Calculated properties

ScGe2GaTe5 (space group P3m1), on the lattice of ScGe2SbTe5 | rev-vdW-DF2 | mean nearest-neighbour distance: 2.878 Å | avg. NN distance at the Ga site (6 neighbors): 3.008 Å
GaAlAs2 (space group Cm) | r2SCAN+D3(BJ) | mean atomic volume: 23 Å^3/atom
ZnGa2S4 (space group Aem2) | DFT (PBEsol) | ρ: 3.829 g/cm3 | a-axis lattice constant: 7.456 Å | unit-cell parameter b: 7.447 Å | cell length c: 10.40 Å [measured: ZnGa2S4 (defect chalcopyrite, I-4): density 3.8 g/cm³ (structure uncertain)]
zinc-blende aluminum phosphide | WC | calculated band gap: 1.5 eV [measured: band gap 2.45 eV (300 K, indirect absorption edge)]
ordered MoS0.5Se1.5, sheet, +0.75% biaxial strain in its plane | DFT (PBE) | electron band mass: 0.48 m_e
KAu3NI (space group P3m1) | PET-OMAD-S (machine-learned potential) (remark: without LO-TO splitting) | highest-frequency Γ mode without LO–TO splitting: 504 1/cm
ZrGeO4 (space group P-4m2) | PW91 (remark: without LO-TO splitting) | highest-frequency Γ mode without LO–TO splitting: 681 1/cm [measured: ZrGeO4 (I41/a): highest zone-centre phonon 802 cm⁻¹ (powder, Raman spectroscopy)]
HfGe2SiO8 (space group Pmmm) | DFT (PBE) | orientationally averaged effective hole mass (harmonic average): 1.841 m_e
Sc2InY2N5 (space group Immm) | DFT (PBEsol) | calculated smallest direct gap: 0.588 eV
PbAl2HfO6 (space group P4/mmm), at 6 GPa | DFT (r2SCAN) | mean atomic volume: 10 Å^3/atom
CdZnW2O8 (space group P2), +3% uniaxial strain along [010] | DFT-LDA | orientationally averaged effective hole mass (harmonic average): 1.013 m_e | elastic strain energy: 3.473 meV/atom | stress along the uniaxial loading direction (positive for tension): 3.331 GPa
Sn2Si4C3Ge3 (space group P3m1), +3.6% biaxial strain in the (0001) plane, other dimensions held | rev-vdW-DF2 | mean nearest-neighbour distance: 2.193 Å | longest Ge bond length in the first coordination shell: 2.463 Å
CuSbBr4, sheet | DFT (PBEsol) | electron affinity: 4.3 eV
Pb6SeTe5 (space group C2/m), -1.2% biaxial strain in the (100) plane | DFT (PBE) | orientationally averaged effective hole mass (harmonic average): 0.118 m_e
In2AlGaMg2O8 (space group Pm), +2% uniaxial strain along [001] | DFT (PBE) | electron band mass: 0.27 m_e
Ag3AuCu2Sn2 (space group Pm), +3% biaxial strain in the (010) plane | DFT (PBEsol) | a-axis lattice constant: 6.020 Å | unit-cell parameter b: 4.374 Å | cell length c: 6.045 Å | ρ: 10.59 g/cm3 | mean nearest-neighbour distance: 2.735 Å | minimum first-shell distance around Ag: 2.689 Å
YInN2 (space group C2/m), -2% uniaxial strain along [100] | MACE-MPA-0 (machine-learned potential) | mean atomic volume: 14 Å^3/atom
ZrGe3O8 (space group C2/m), at 6 GPa | DFT-LDA | a-axis lattice constant: 8.811 Å | unit-cell parameter b: 5.961 Å | cell length c: 4.465 Å | ρ: 6.193 g/cm3 | mean nearest-neighbour distance: 1.880 Å | avg. NN distance at the Ge site (6 neighbors): 1.887 Å
SrCa2F6 (space group P-3m1), -3.6% biaxial strain in the (0001) plane | DFT (r2SCAN) | average electronic part of the relative permittivity: 2.218
WTiC2 (space group Pmm2) | PET-MAD-S 1.6 (machine-learned potential) | lowest q = 0 optical phonon frequency ν_opt (minus sign if imaginary): 189.3 1/cm
wurtzite copper(I) chloride (space group P6_3mc), -1% uniaxial strain along [1-100] | DFT (PBE) | lowest q = 0 optical phonon frequency ν_opt (minus sign if imaginary): 35.10 1/cm
cadmium metastannate (space group Pnma) | DFT (PBEsol) | mean atomic volume: 12 Å^3/atom
ZrNb2CN2 (space group I4/mmm), +3% biaxial strain in the (110) plane | DFT (PBEsol) | electronic DOS in a window of about ±0.2 eV centered on the Fermi energy: 0.427 states/eV per atom | elastic strain energy: 38.85 meV/atom | ⟨σ∥⟩ (tension positive): 17.18 GPa
ordered ReS1.5Se0.5, sheet, on the lattice of W2S3Se | DFT-LDA (remark: doubtful) | work function φ: 4.6 eV